Simulation summary

Q: What does r²SCAN give for intermetallic Rh5Cu (P4/mmm) (at 12 GPa)?
A: The cell volume per atom is 12.8 A^3/atom.

Q: What does HSE06 give for intermetallic HfIr2In (P4/mmm) (remark: doubtful: it includes the strain energy of another functional's geometry)?
A: The formation enthalpy is -0.75 eV/atom.

Q: What does GFN1-xTB (tight binding) give for ordered In0.8Al0.2P (R3m)?
A: The B0 is 68 GPa.

Q: What does PET-MAD-S 1.6 (machine-learned potential) give for intermetallic Ti6Cd2Cu (Fmmm) (remark: without LO-TO splitting)?
A: The top zone-centre optical mode is 272 1/cm.

Task: estimate the HSE06 result for niobium phosphide (NbP2) (C2/m) ((001) plane strained biaxially by -0.5%).
Answer: calculated VBM–CBM gap 0.00 eV

Task: estimate the HSE06 result for intermetallic Sc3Rh2 (P-3m1) (with the lattice vectors of Sc3Pt2).
Answer: density of states within about 0.2 eV of the Fermi energy 0.630 states/eV per atom

Q: What does HSE06 give for intermetallic Ca2MgRh2 (Immm)?
A: The density of states within about 0.2 eV of the Fermi energy is 0.288 states/eV per atom.

Task: estimate the r²SCAN result for intermetallic TaCo2Ga (Fm-3m) ((001) plane strained biaxially by -2.4%).
Answer: cell volume per atom 12.7 A^3/atom
When unstrained TaCo2Ga (Fm-3m) is measured, the volume is 12.99 Å³/atom (diffraction).